Q: What does DFT-LDA give for ordered GeS0.25Se0.75 (Pm) (+2% axial strain in the [010] direction) (remark: doubtful)?
A: The hole mass (harmonic mean over directions) is 0.651 m_e.

Q: What does LAK give for rock-salt TiC (Fm-3m) (+0.5% uniaxial strain along [110])?
A: The density of states within about 0.2 eV of the Fermi level is 0.118 states/eV per atom.

Q: What does DFT (r2SCAN) give for TiCr2AlC2 (P63/mmc) (external pressure of 5 GPa)?
A: The magnetic moment is 0.58 μB per atom.

Task: estimate the TPSS result for CaAg2 (Imma).
Answer: density of states within about 0.2 eV of the Fermi level 0.383 states/eV per atom

Task: estimate the PET-OMat-S (machine-learned potential) result for TaMo3Se3Te5 (P3m1) (remark: doubtful: it includes the strain energy of another functional's geometry).
Answer: formation energy -0.40 eV per atom

Q: What does MACE-MPA-0 (machine-learned potential) give for RbYbSe2 (R-3m) (-0.5% biaxial strain parallel to (0001)) (remark: doubtful: it relaxed to a cell whose proportions differ from the given one's by over 8%)?
A: The energy relative to the unstrained cell is 0.179 meV/atom and the mean in-plane stress, positive in tension is -0.174 GPa.

Q: What does HSEsol give for LiSr2AuO4 (P4/mmm) (+1% biaxial strain in the (001) plane)?
A: The theoretical smallest direct gap is 2.923 eV.

Task: estimate the CHGNet 0.3.0 (machine-learned potential) result for TiRuSi (Pnma) (-4.5% biaxial strain parallel to (001)).
Answer: energy relative to the unstrained cell 9.956 meV/atom and mean in-plane stress, positive in tension -2.671 GPa

Task: estimate the DFT (r2SCAN) result for LaPt2Zn2 (I4/mmm).
Answer: formation energy -0.90 eV per atom

Q: What does DFT (r2SCAN) give for NbV3CN3 (P3m1) (lattice parameters set to NbMo3CN3 values)?
A: The mean distance to the nearest neighbour is 2.165 Å and the mean distance from the V site to its 6 nearest neighbours is 2.160 Å.

Q: What does DFT (r2SCAN) give for Sc4Au3Cu (P4/mmm) (-0.75% biaxial strain parallel to (001))?
A: The density of states within about 0.2 eV of the Fermi level is 0.629 states/eV per atom and the mean in-plane stress, positive in tension is -1.268 GPa.

Task: estimate the DFT (r2SCAN) result for CoPtFe6 (P-6m2) (remark: not the ground state).
Answer: magnetic moment 2.44 μB per atom

Task: estimate the DFT (PBEsol) result for BaRh2B2 (I4/mmm).
Answer: density of states within about 0.2 eV of the Fermi level 0.256 states/eV per atom

When Co3Si (phase not stated) is measured, the band gap is 0 eV (metallic, no gap).
Q: What does HSE12s give for Co3Si (Pm-3m) (spins ferromagnetic)?
A: The theoretical band gap is 0.00 eV.

Task: estimate the DFT-LDA result for As2S3 (P21/m).
Answer: electron effective mass 0.21 electron masses

Q: What does r²SCAN+D3(BJ) give for PtNb2Se6 (C2/m) (external pressure of 2 GPa)?
A: The longest distance from Nb to its first shell of neighbours is 2.724 Å and the change in volume is -4.397 %.

Experimentally, BaFeO3 (Pm-3m) has a saturation moment per atom of 0.7 μB (cubic perovskite, powder, in a saturating field, magnetisation).
Task: estimate the hybrid DFT (HSE06) result for cubic BaFeO3 (Pm-3m).
Answer: magnetic moment 0.80 μB per atom

Q: What does r²SCAN+D3(BJ) give for ZrSPo (Pnma) (+1% uniaxial strain along [100])?
A: The energy relative to the unstrained cell is 0.734 meV/atom and the uniaxial stress, positive in tension is 0.805 GPa.

Task: estimate the DFT (r2SCAN) result for Pt3PdNi4 (Pmm2) (remark: doubtful).
Answer: formation energy -0.04 eV per atom

Q: What does DFT (r2SCAN) give for Ag2AlFeCl6I2 (P1) (spins ferromagnetic)?
A: The magnetic moment is 0.42 μB per atom.

Q: What does DFT (r2SCAN) give for Y2TaNbSn2 (P-4m2) (shear strain of +3% between the [110] and [001] directions)?
A: The density of states within about 0.2 eV of the Fermi level is 0.971 states/eV per atom, the energy relative to the unstrained cell is 3.396 meV/atom and the shear stress is 1.526 GPa.

Task: estimate the DFT (r2SCAN) result for TaRu (P4/mmm) (+1.5% uniaxial strain along [001], other dimensions held).
Answer: reflectance at 589 nm 50.17 %, refractive index at 589 nm 4.026, extinction coefficient at 589 nm 2.657, refractive index at 193 nm 1.374 and extinction coefficient at 193 nm 3.227

Q: What does r²SCAN-L give for MnPd8 (I4/mmm) (no spin)?
A: The density of states within about 0.4 eV of the Fermi level is 1.740 states/eV per atom.

Q: What does DFT (r2SCAN) give for Ag2Al (Cmmm)?
A: The volume is 16.5 Å³ per atom.

Task: estimate the rVV10 result for C36H22Br3N10 (P-1) (at 0.5 GPa) (remark: without LO-TO splitting).
Answer: highest zone-center phonon 3134 cm⁻¹

Task: estimate the SevenNet-l3i5 (machine-learned potential) result for Rh2CoIn (I4/mmm) (remark: doubtful: it relaxed to a cell whose proportions differ from the given one's by over 8%).
Answer: shear modulus (Hill average) 25.92 GPa, Young's modulus (Hill average) 73.61 GPa, elastic constant C11 227.3 GPa, elastic constant C12 80.79 GPa, elastic constant C13 157.2 GPa and elastic constant C33 164.1 GPa

Q: What does PET-MAD-S 1.6 (machine-learned potential) give for Pb3ZnS2Se2 (R3m)?
A: The volume is 25.7 Å³ per atom.

Q: What does HSE06+D3 give for SiNH6F (R3m) (remark: doubtful: two programs disagree under rev-vdW-DF2)?
A: The volume is 10.2 Å³ per atom.

Task: estimate the r²SCAN+D3(BJ) result for PtNO2F6 (Cmmm) (at 2 GPa).
Answer: theoretical band gap 0.00 eV

Task: estimate the MACE-MPA-0 (machine-learned potential) result for NaAs3O4I2 (Amm2) (external pressure of 8 GPa).
Answer: volume 16.0 Å³ per atom

Task: estimate the DFT (r2SCAN) result for KBa2O6Cl (R-3m) (remark: doubtful: two programs disagree under PBEsol).
Answer: hole mass (harmonic mean over directions) 2.673 m_e

Q: What does M11 give for Ba2HfSTe2Se (Immm) ((010) biaxial strain, ε∥ = +1.6%, ε⊥ = 0)?
A: The theoretical smallest direct gap is 5.464 eV.